Calculated properties

crystal & symmetry & case & functional & remark & result & experiment \\
\hline
YLuRu$_6$C$_4$ & P6/mmm & (0001) biaxial strain, ε = +2.25% & r2SCAN meta-GGA & - & a-axis lattice constant 5.570 Å; cell parameter along the c axis 5.735 Å; crystal density 9.894 g/cm^3; average distance from each atom to its closest neighbor 2.270 Å; minimum first-shell distance around Ru 2.147 Å; distance from ruthenium to the furthest atom in its first coordination sphere 2.162 Å & - \\
C54-titanium disilicide & - & at 9 GPa & r2SCAN meta-GGA & - & a-axis lattice constant 4.695 Å; length of lattice vector b 8.059 Å; cell parameter along the c axis 8.400 Å; crystal density 4.348 g/cm^3; average distance from each atom to its closest neighbor 2.490 Å; minimum first-shell distance around Si 2.482 Å & TiSi2 (Fddd): a = 4.8, b = 8.27, c = 8.55 Å (quoted from Rosenkranz and Frommeyer, on the paper's own axes); TiSi2 (orthorhombic, Fddd) at ambient pressure: density = 4.13 g/cm³ (X-ray density) \\
BaSiN$_2$ & Cmce & -1% [010] uniaxial strain & DFT (PBE) & - & a-axis lattice constant 5.665 Å; length of lattice vector b 11.48 Å; cell parameter along the c axis 7.674 Å; crystal density 5.150 g/cm^3; average distance from each atom to its closest neighbor 2.021 Å; minimum first-shell distance around N 1.732 Å & BaSiN2 (Cmce): a = 5.605, b = 11.361, c = 7.585 Å (150 K, diffraction, on the paper's own axes) \\
Y$_2$O$_2$Te (yttrium oxytelluride) & I4/mmm & (001) biaxial strain, ε = +2% & DFT (PBEsol) & - & a-axis lattice constant 3.967 Å; cell parameter along the c axis 12.14 Å; crystal density 5.866 g/cm^3; average distance from each atom to its closest neighbor 2.480 Å; minimum first-shell distance around O 2.240 Å; distance from oxygen to the furthest atom in its first coordination sphere 2.240 Å & - \\
ordered Hg$_{0.5}$Zn$_{0.5}$S & R3m & - & DFT (PBE) & - & a-axis lattice constant 4.027 Å; cell parameter along the c axis 40.05 Å; crystal density 5.846 g/cm^3; average distance from each atom to its closest neighbor 2.433 Å & - \\
ordered Ga$_{0.75}$Al$_{0.25}$Sb & Pm & - & DFT (PBEsol) & - & a-axis lattice constant 7.112 Å; length of lattice vector b 4.314 Å; cell parameter along the c axis 7.474 Å; crystal density 5.237 g/cm^3; average distance from each atom to its closest neighbor 2.645 Å & - \\
chalcopyrite copper gallium diselenide & I-42d & at 4 GPa & DFT (PBEsol) & - & a-axis lattice constant 5.484 Å; cell parameter along the c axis 10.89 Å; crystal density 5.904 g/cm^3; average distance from each atom to its closest neighbor 2.356 Å; minimum first-shell distance around Ga 2.396 Å; distance from gallium to the furthest atom in its first coordination sphere 2.396 Å & CuGaSe2 (chalcopyrite, I-42d) at ambient pressure: a = 5.618, c = 11.01 Å (298 K), density = 5.45 g/cm³ \\
ordered Hf$_{0.5}$Zr$_{0.25}$Ti$_{0.25}$N & Pmm2 & - & DFT (PBE) & - & a-axis lattice constant 3.185 Å; length of lattice vector b 4.493 Å; cell parameter along the c axis 6.354 Å; crystal density 10.09 g/cm^3; average distance from each atom to its closest neighbor 2.226 Å; minimum first-shell distance around N 2.189 Å & - \\
In$_2$AlN$_2$As & Pm & (010) biaxial strain, ε = -0.8% & DFT (PBEsol) & - & a-axis lattice constant 6.305 Å; length of lattice vector b 3.565 Å; cell parameter along the c axis 8.959 Å; crystal density 5.940 g/cm^3; average distance from each atom to its closest neighbor 2.122 Å; minimum first-shell distance around N 1.890 Å & - \\
Ca2N & R-3m & - & PBE+D3(BJ) & - & a-axis lattice constant 3.571 Å; cell parameter along the c axis 18.76 Å; crystal density 2.264 g/cm^3; average distance from each atom to its closest neighbor 2.413 Å & a = 3.627, c = 18.972 Å (298 K, diffraction) \\
GeSi3C6 & Cm & +2% biaxial strain in the (001) plane & DFT (PBE) & - & a-axis lattice constant 17.23 Å; length of lattice vector b 2.878 Å; cell parameter along the c axis 4.230 Å; crystal density 3.743 g/cm^3; average distance from each atom to its closest neighbor 1.736 Å; minimum first-shell distance around Ge 2.275 Å & - \\
ordered W$_{0.75}$Mo$_{0.25}$O$_3$ & Pmm2 & (001) biaxial strain, ε = +2.25% & DFT (PBE) & - & a-axis lattice constant 5.467 Å; length of lattice vector b 10.94 Å; cell parameter along the c axis 3.940 Å; crystal density 5.915 g/cm^3; average distance from each atom to its closest neighbor 1.856 Å; minimum first-shell distance around W 1.782 Å & - \\
EuCo2Cd3 & Cmcm & - & PBE+U & - & a-axis lattice constant 10.26 Å; length of lattice vector b 9.188 Å; cell parameter along the c axis 5.365 Å & - \\
CoV$_2$S$_2$Se$_2$ & Cm & - & DFT-LDA & - & a-axis lattice constant 12.03 Å; length of lattice vector b 3.226 Å; cell parameter along the c axis 5.826 Å; crystal density 6.269 g/cm^3; average distance from each atom to its closest neighbor 2.292 Å; conventional unit cell angle β 116.2 degrees & - \\
Li$_6$CSe & P-6m2 & at 6 GPa & r2SCAN meta-GGA & - & a-axis lattice constant 3.919 Å; cell parameter along the c axis 7.001 Å; crystal density 2.365 g/cm^3; average distance from each atom to its closest neighbor 2.106 Å; minimum first-shell distance around C 2.017 Å; distance from carbon to the furthest atom in its first coordination sphere 2.017 Å & - \\
CaPbTi$_2$O$_6$ & I4mm & - & DFT (PBE) & - & a-axis lattice constant 5.374 Å; cell parameter along the c axis 9.279 Å; crystal density 5.441 g/cm^3; average distance from each atom to its closest neighbor 1.975 Å; smallest separation between any lead atom and another atom 2.493 Å & - \\
tetragonal Ruddlesden-Popper Sr$_3$Hf$_2$O$_7$ & - & at 1.5 GPa & r2SCAN meta-GGA & - & a-axis lattice constant 4.082 Å; cell parameter along the c axis 20.83 Å; crystal density 7.002 g/cm^3; average distance from each atom to its closest neighbor 2.177 Å; minimum first-shell distance around Hf 2.041 Å; distance from hafnium to the furthest atom in its first coordination sphere 2.070 Å & - \\
FeNbO$_4$ (iron(III) niobate) & Cmmm & (001) biaxial strain, ε = -2% & DFT (PBEsol) & not the ground state & a-axis lattice constant 6.398 Å; length of lattice vector b 6.565 Å; cell parameter along the c axis 3.069 Å; crystal density 5.481 g/cm^3; average distance from each atom to its closest neighbor 1.967 Å; minimum first-shell distance around Nb 1.940 Å & - \\
Hf$_3$SSe$_3$Te$_2$ & - & freestanding sheet & r2SCAN meta-GGA & - & a-axis lattice constant 3.825 Å; length of lattice vector b 19.85 Å; average distance from each atom to its closest neighbor 2.670 Å; out-of-plane distance between the outermost atoms 3.353 Å & - \\
In$_4$Ga$_2$PAs$_5$ & C2 & (001) biaxial strain, ε = +0.75% & DFT (PBEsol) & - & a-axis lattice constant 5.942 Å; length of lattice vector b 17.95 Å; cell parameter along the c axis 5.851 Å; crystal density 5.344 g/cm^3; average distance from each atom to its closest neighbor 2.527 Å; minimum first-shell distance around As 2.489 Å & - \\
LaOs$_3$Pb$_2$ & P6/mmm & at 3 GPa & DFT (PBEsol) & - & a-axis lattice constant 5.693 Å; cell parameter along the c axis 4.336 Å; crystal density 15.34 g/cm^3; average distance from each atom to its closest neighbor 2.815 Å & - \\
CaLa$_2$SnO$_6$ & R-3 & - & DFT (PBE) & - & a-axis lattice constant 6.011 Å; cell parameter along the c axis 14.38 Å; crystal density 5.895 g/cm^3; average distance from each atom to its closest neighbor 2.175 Å & - \\
Bi$_2$SbGaTe$_6$ & Cm & (100) biaxial strain, ε = +1.5% & rev-vdW-DF2 & - & a-axis lattice constant 20.13 Å; length of lattice vector b 4.351 Å; cell parameter along the c axis 7.601 Å; crystal density 6.936 g/cm^3; average distance from each atom to its closest neighbor 2.975 Å; minimum first-shell distance around Bi 3.096 Å & - \\
Ga5AlAs6 & Cm & +0.8% uniaxial strain along [001] & DFT (PBEsol) & - & a-axis lattice constant 20.90 Å; length of lattice vector b 4.018 Å; cell parameter along the c axis 7.018 Å; crystal density 4.940 g/cm^3; average distance from each atom to its closest neighbor 2.463 Å; minimum first-shell distance around As 2.460 Å & - \\
ordered Zr$_{0.5}$Ti$_{0.5}$Pb & Pmma & +2% [100] uniaxial strain & DFT-LDA & - & a-axis lattice constant 8.428 Å; length of lattice vector b 4.064 Å; cell parameter along the c axis 5.007 Å; crystal density 10.72 g/cm^3; average distance from each atom to its closest neighbor 2.929 Å; minimum first-shell distance around Ti 2.929 Å & - \\
Li$_2$NbOsO$_6$ & R3 & (0001) biaxial strain, ε = -2.4% & DFT (PBE) & - & a-axis lattice constant 5.044 Å; cell parameter along the c axis 13.99 Å; crystal density 6.352 g/cm^3; average distance from each atom to its closest neighbor 1.954 Å; minimum first-shell distance around Nb 1.954 Å; distance from niobium to the furthest atom in its first coordination sphere 2.023 Å & - \\
ordered Mg$_{0.5}$Zn$_{0.5}$O & P3m1 & (0001) biaxial strain, ε = +1.5% & DFT-LDA & - & a-axis lattice constant 3.280 Å; cell parameter along the c axis 4.966 Å; crystal density 4.367 g/cm^3; average distance from each atom to its closest neighbor 1.961 Å; minimum first-shell distance around Zn 1.967 Å; distance from zinc to the furthest atom in its first coordination sphere 1.968 Å & - \\
CuZn$_3$O$_4$ & C2/m & (001) biaxial strain, ε = -0.5% & DFT-LDA & - & a-axis lattice constant 9.800 Å; length of lattice vector b 2.880 Å; cell parameter along the c axis 5.344 Å; crystal density 7.157 g/cm^3; average distance from each atom to its closest neighbor 2.007 Å; minimum first-shell distance around Cu 1.975 Å & - \\
WSeTe & P6$_3$mc & (0001) biaxial strain, ε = +1.5% & PBE+D3(BJ) & - & a-axis lattice constant 3.438 Å; cell parameter along the c axis 13.16 Å; crystal density 9.627 g/cm^3; average distance from each atom to its closest neighbor 2.612 Å; minimum first-shell distance around W 2.556 Å; distance from tungsten to the furthest atom in its first coordination sphere 2.724 Å & - \\
YCo$_4$B & P6/mmm & non-spin-polarized & DFT (PBE) & - & a-axis lattice constant 4.948 Å; cell parameter along the c axis 6.871 Å; crystal density 7.648 g/cm^3; average distance from each atom to its closest neighbor 2.253 Å & YCo4B (CeCo4B type, P6/mmm): a = 5.026 Å (298 K) \\
silicon-I & - & - & DFT (PBEsol) & - & a-axis lattice constant 5.436 Å; crystal density 2.323 g/cm^3; average distance from each atom to its closest neighbor 2.354 Å & a = 5.43 Å (cubic), density = 2.33 g/cm³ (bulk) \\
Li$_4$NbCu$_3$O$_8$ & C2/m & (001) biaxial strain, ε = +1.5% & DFT (PBEsol) & - & a-axis lattice constant 10.90 Å; length of lattice vector b 5.773 Å; cell parameter along the c axis 5.697 Å; crystal density 4.738 g/cm^3; average distance from each atom to its closest neighbor 1.990 Å; minimum first-shell distance around O 1.919 Å & - \\